β-Ga2Se3: theory against experiment

Bulk modulus. Calculations give 32 GPa with HSE06, 30.87 GPa with PET-OMAD-S (machine-learned potential), 34.6 GPa with r²SCAN, 32.6 GPa with PBEsol and 38 GPa with r2SCAN+rVV10. In the lab it is 51 GPa (powder, high-pressure X-ray diffraction).

Thermal expansion at 300 K. Calculations give 10 10⁻⁶/K with r²SCAN, 10.29 10⁻⁶/K with PBEsol and 13.82 10⁻⁶/K with PET-OMAD-S (machine-learned potential). Measurements give 8.9 10⁻⁶/K (monoclinic).

Band gap. Calculations give 1.04 eV with PBEsol, 2.75 eV with PBE0, 1.02 eV with PBEsol+D3, 1.77 eV with sX-LDA, 7.20 eV with M06-HF, 2.21 eV with r2SCANh, 1.62 eV with r²SCAN, 2.43 eV with G0W0 with spin-orbit coupling, 0.82 eV with BLYP, 2.37 eV with DD-r2SCANH with spin-orbit coupling, 2.45 eV with GW (G₀W₀@r2SCAN), 0.95 eV with LDA, 2.11 eV with HSE06 and 1.31 eV with revTPSS. In the lab it is 2.04 eV (β, 77 K, indirect, electroabsorption).

Volume. Calculations give 24.67 Å³/atom with PBE+D3(BJ), 26.37 Å³/atom with LAK, 24.26 Å³/atom with OFR2, 25.09 Å³/atom with rev-vdW-DF2, 24.31 Å³/atom with HSEsol, 24.86 Å³/atom with vdW-DF3-opt2, 24.62 Å³/atom with r2SCAN+rVV10, 25.48 Å³/atom with HSE06, 24.46 Å³/atom with PBEsol, 26.21 Å³/atom with PBE, 25.39 Å³/atom with PBE0, 24.33 Å³/atom with PET-OMAD-S (machine-learned potential), 25.22 Å³/atom with r²SCAN and 23.6 Å³/atom with LDA. Measurements give 24.56 Å³/atom (diffraction).